DFT results

formula, space group, system, functional, remark, result, experiment
Ti3In, Pm-3n, -, DFT (PBEsol), -, bulk modulus B 118 GPa, -
Ta₂NbWRu₂, Cmmm, -3% [001] uniaxial strain, PET-OMAD-S (machine-learned potential), -, volume per atom 16 Å³ per atom, -
Sc₂Rh₄CuPtB₂, I4/mmm, -, DFT (r2SCAN), -, volume per atom 14 Å³ per atom, -
Ta₃Ti₃Ge₂Si, P6̄2m, -, PET-OMat-S (machine-learned potential), -, lowest ω_opt(Γ) (< 0 if imaginary) 108.7 cm^-1, -
In₃GaAlN₅, R3m, -, GW (G0W0 from HSE06), -, calculated minimum direct energy gap 1.268 eV, -
LiTaOsSi, F4̄3m, -, DFT (PBEsol), without LO-TO splitting, top zone-centre optical mode 463 cm^-1, -
MgZrN₂, I4₁/amd, (001) plane strained biaxially by -3%, hybrid DFT (HSE06), -, calculated bandgap energy 1.7 eV, -
Ni₆In₂C, Fm3̄m, -, DFT (PBEsol), -, lowest ω_opt(Γ) (< 0 if imaginary) 93.78 cm^-1; λep 0.255; electron MFP at 300 K 6.329 nm, -
HfZr5Rh4Cu2, I4mm, +4.5% biaxial strain in the (110) plane, HISS, -, electronic density of states near the Fermi level (within about 0.4 eV) 0.565 states/eV per atom; ΔE vs. the undeformed cell 20.08 meV per atom; average in-plane stress (tensile positive) 5.534 GPa, -
Lu₂HfN₃, P3̄m1, -, PET-OMat-S (machine-learned potential), -, c44 162.3 GPa; ν (Hill average) 0.203; polycrystalline longitudinal elastic wave velocity vl 5.789 km s⁻¹; S-wave velocity of the polycrystalline material 3.535 km s⁻¹; Debye temperature ΘD from the average sound velocity 498.3 K, -
VCrB₂, Amm2, at 2.5 GPa, hybrid DFT (HSE06), without LO-TO splitting, top zone-centre optical mode 809 cm^-1, -
SrMg₂N₂, P3̄m1, +1.5% [11̄00] uniaxial strain, DFT (r2SCAN), -, unit cell dimension a 3.648 Å; c-axis lattice parameter 6.329 Å; mass density 3.773 g/cc; ⟨dNN⟩ 2.279 Å; smallest first-neighbour distance of nitrogen 2.165 Å; maximum first-shell bond length around nitrogen 2.207 Å, "unstrained SrMg2N2 (P-3m1): a = 3.622, c = 6.359 Å"
SrLaIr4, F-43m, -, DFT (r2SCAN), -, ν (Hill average) 0.361; polycrystalline longitudinal elastic wave velocity vl 4.119 km s⁻¹; S-wave velocity of the polycrystalline material 1.920 km s⁻¹; Debye temperature ΘD from the average sound velocity 241.1 K, -
SnZnSe2, P63mc, -, rev-vdW-DF2, -, volume per atom 29 Å³ per atom, -
AgPbIrH6, P3m1, -, PET-OMat-S (machine-learned potential), without LO-TO splitting, top zone-centre optical mode 1996 cm^-1, -
KNaCu2Se2, P-3m1, "-3% biaxial strain in the (0001) plane, other dimensions held", DFT (PBEsol), without LO-TO splitting, top zone-centre optical mode 258 cm^-1, -